First-principles data

According to DFT-PBE, Co2NiSi6 (space group P-3m1) has an a-axis lattice constant of 3.808 Å and a lattice parameter c of 9.273 Å.

At the DFT-PBEsol level, InGaNSb (space group P3m1) shows an a-axis lattice constant of 3.875 Å, a lattice parameter c of 6.588 Å, a density of 6.209 g/cc, a mean NN distance of 2.183 Å and a minimum interatomic distance of 1.933 Å.

According to DFT-PBEsol, AlSb (aluminum antimonide) has an a-axis lattice constant of 6.168 Å, a density of 4.210 g/cc, a mean NN distance of 2.671 Å and a minimum interatomic distance of 2.671 Å. When it is measured, a = 6.14 Å (300 K) and the density is 4.26 g/cm³ (300 K).

At the DFT-PBEsol level, rock salt indium(III) nitride (space group #225) shows an a-axis lattice constant of 4.647 Å.

At the DFT-PBEsol level, fluorine on the oxygen site (F_O) (site 1 of 5) in MgZn4O5 (space group #8) (site fraction 1/15) shows an a-axis lattice constant of 10.76 Å, a lattice parameter b of 3.252 Å, a lattice parameter c of 7.941 Å, a doped-site bond distance d_avg, averaged over the 4 nearest neighbours of 2.173 Å and a change in average atomic volume of 1.966 %.

At the DFT-PBEsol level, Pd4Se (space group #114) shows an a-axis lattice constant of 5.223 Å, a lattice parameter c of 5.639 Å, a density of 10.89 g/cc, a mean NN distance of 2.455 Å and a minimum interatomic distance of 2.455 Å. In the lab, it shows a = 5.23, c = 5.646 Å and a density of 10.74 g/cm³ (pycnometry).

According to DFT-PBEsol, Ga3Al2P2As3 (space group Cm) has an a-axis lattice constant of 6.837 Å, a lattice parameter b of 3.947 Å and a lattice parameter c of 16.27 Å.

At the DFT-r2SCAN level, nitrogen on the oxygen site (N_O) in corundum-type indium sesquioxide (space group #167) (8.33% N-doped) shows an a-axis lattice constant of 5.546 Å, a lattice parameter c of 14.62 Å, a doped-site bond distance d_avg, averaged over the 4 nearest neighbours of 2.243 Å and a change in average atomic volume of 1.006 %.

According to DFT-PBEsol, Sn2Si3C5 (space group #160) has an a-axis lattice constant of 3.273 Å and a lattice parameter c of 40.46 Å.

According to DFT-r2SCAN, ZrSn3O8 (space group #71) has an a-axis lattice constant of 6.447 Å, a lattice parameter b of 6.771 Å and a lattice parameter c of 6.802 Å.

At the DFT-PBE level, HfPtSi (space group #62) shows an a-axis lattice constant of 6.595 Å, a lattice parameter b of 3.900 Å and a lattice parameter c of 7.571 Å. Experimentally, it has a = 6.55, b = 3.881, c = 7.505 Å (quoted from experiment, on the paper's own axes).

According to DFT-PBEsol, manganese on the titanium site (Mn_Ti) in TiPd2Zn (space group #123) (12.5% Mn-doped) has an a-axis lattice constant of 3.203 Å, a lattice parameter c of 5.644 Å, a doped-site bond distance d_avg, averaged over the 10 nearest neighbours of 2.725 Å and a change in average atomic volume of -0.461 %.

At the DFT-PBEsol level, HgZnS2 (space group #160) shows an a-axis lattice constant of 3.954 Å, a lattice parameter c of 19.68 Å, a density of 6.170 g/cc, a mean NN distance of 2.375 Å and a minimum interatomic distance of 2.304 Å.

At the DFT-r2SCAN level, WMoO6 (space group P4cc) shows an a-axis lattice constant of 5.196 Å and a lattice parameter c of 8.035 Å.

At the DFT-PBEsol level, Cu substituting for Ag in Ta6AuAg (space group Pm-3) (1 in 4) shows an a-axis lattice constant of 5.168 Å, a doped-site bond distance d_avg, averaged over the 12 nearest neighbours of 2.821 Å and a change in average atomic volume of -0.681 %.

According to DFT-PBEsol, an isolated sheet of Cr2SOBr2 has an a-axis lattice constant of 3.348 Å, a lattice parameter b of 4.408 Å, a mean NN distance of 2.268 Å, a z_max − z_min of the atomic positions of 5.452 Å, an average nearest-neighbor distance around S (CN = 4) of 2.248 Å and an average nearest-neighbor distance around O (CN = 4) of 2.178 Å.

According to DFT-r2SCAN, W substituting for Ta in Ta4BC (space group P4/mcc) (1 in 16) (remark: doubtful: the cells may differ in a second way, such as a distortion that only some of them made, so their differences needn't come from the stated change) has an a-axis lattice constant of 5.644 Å, a lattice parameter c of 4.959 Å, a doped-site bond distance d_avg, averaged over the 4 nearest neighbours of 2.389 Å and a change in average atomic volume of -0.573 %.

At the DFT-PBEsol level, MgMnN2 (space group #122) (remark: doubtful) shows an a-axis lattice constant of 4.510 Å, a lattice parameter c of 8.653 Å, a density of 4.047 g/cc, a mean NN distance of 1.864 Å and a minimum interatomic distance of 1.789 Å.

At the DFT-PBE level, Ni2PAsS2 (space group P21) shows an a-axis lattice constant of 5.629 Å, a lattice parameter b of 5.632 Å, a lattice parameter c of 5.636 Å, a density of 5.342 g/cc, a mean NN distance of 2.262 Å and an angle β between the conventional lattice vectors a and c of 90.20 °.

At the DFT-PBEsol level, LiRh (space group #187) shows an a-axis lattice constant of 2.625 Å and a lattice parameter c of 4.326 Å. Experiment gives it a = 2.649, c = 4.359 Å (LiRh type).

At the DFT-PBEsol level, In2TeS (space group #31) shows an a-axis lattice constant of 4.190 Å, a lattice parameter b of 11.12 Å, a lattice parameter c of 4.651 Å, a density of 5.965 g/cc, a mean NN distance of 2.673 Å and a minimum interatomic distance of 2.512 Å.

According to DFT-PBEsol, lutetium on the yttrium site (Lu_Y) in GdYPt2Bi2 (space group #160) (site fraction 1/4) has an a-axis lattice constant of 4.706 Å, a lattice parameter c of 23.06 Å, a doped-site bond distance d_avg, averaged over the 4 nearest neighbours of 2.848 Å and a change in average atomic volume of -0.465 %.

At the DFT-PBEsol level, SiC (space group Amm2) (under +3% of biaxial strain in the (001) plane (on the ordered crystal's own axes)) shows an a-axis lattice constant of 3.180 Å, a lattice parameter b of 6.475 Å and a lattice parameter c of 8.802 Å.

At the DFT-PBE level, CaGa4O7 (space group C2/c) shows an a-axis lattice constant of 13.27 Å, a lattice parameter b of 9.223 Å and a lattice parameter c of 5.681 Å.